According to r²SCAN, trigonal BH₄I₃Sr₂ (P3m1, no. 156) has an average volume per atom of 26.0 Å³ per atom.
At the GGA-PBE level, tetragonal Al₂BeSi₂ (I4̄2d, no. 122) shows an average volume per atom of 18.7 Å³ per atom.
According to GGA-PBEsol, cubic OsReTa₂ (Fm3̄m, no. 225) has an average volume per atom of 15.8 Å³ per atom.
According to r²SCAN, cubic LiMnSb (F4̄3m, no. 216) has an average volume per atom of 22.4 Å³ per atom.
According to r2SCAN+D4, monoclinic Li₃N₉Ti₄ (C2/m, no. 12) has an average volume per atom of 9.5 Å³ per atom.
According to GGA-PBEsol, orthorhombic In₂PdTe₃ (Immm, no. 71) has an average volume per atom of 25.8 Å³ per atom.
According to r2SCAN+rVV10, tetragonal KMnTe₂ (I4̄m2, no. 119) has an average volume per atom of 32.7 Å³ per atom.
At the HSE level, rhombohedral Cd₂O₆SbSc (R3, no. 146) shows an average volume per atom of 12.7 Å³ per atom.
As measured, TaGa3 (I4/mmm) has a volume of 16.05 Å³/atom (diffraction). According to r²SCAN, TaGa3 (I4/mmm) has an average volume per atom of 15.6 Å³ per atom.
According to r²SCAN, tetragonal FeNiSi₄ (P4/mmm, no. 123) has an average volume per atom of 12.8 Å³ per atom.
According to r²SCAN, hexagonal GaMg₆Pb₂ (P6̄2m, no. 189) has an average volume per atom of 23.0 Å³ per atom.
According to r²SCAN, orthorhombic AlCuGaIr (Cmme, no. 67) has an average volume per atom of 13.4 Å³ per atom.
In the lab, As2Pd (Pa-3) shows a volume of 17.87 Å³/atom (diffraction). According to r2SCAN+rVV10, pyrite-type As₂Pd has an average volume per atom of 18.1 Å³ per atom.
According to r2SCAN+rVV10, cubic BiSn (Fm3̄m, no. 225) has an average volume per atom of 30.9 Å³ per atom.
Experimentally, NbO2 (I41/a) has a volume of 11.72 Å³/atom (diffraction). According to r²SCAN, monoclinic NbO₂ (P2₁/c, no. 14) has an average volume per atom of 11.7 Å³ per atom.
According to r2SCAN+rVV10, monoclinic O₈SrTl₄V₂ (P2₁, no. 4) has an average volume per atom of 18.5 Å³ per atom.
At the r²SCAN level, AgPbO2 (C2/m) shows an average volume per atom of 17.9 Å³ per atom.
According to r2SCAN+rVV10, monoclinic F₂MoO₄Zn₂ (C2, no. 5) has an average volume per atom of 10.8 Å³ per atom.
At the r2SCAN+rVV10 level, monoclinic B₂O₆W (Cm, no. 8) shows an average volume per atom of 12.3 Å³ per atom.
According to r²SCAN, BaTaNbO6 (P4mm) has an average volume per atom of 14.4 Å³ per atom.
At the r²SCAN level, rhombohedral Cu₃LiO₈Sn₃ (R3̄m, no. 166) shows an average volume per atom of 13.2 Å³ per atom.
At the r2SCAN+rVV10 level, Tl2PdSiS4 (I4/mcm) shows an average volume per atom of 23.1 Å³ per atom.
According to r²SCAN, HfVGe (I4/mmm) has an average volume per atom of 16.4 Å³ per atom.
According to r2SCAN+rVV10, tetragonal Br₂CsH (I4/mcm, no. 140) has an average volume per atom of 33.4 Å³ per atom.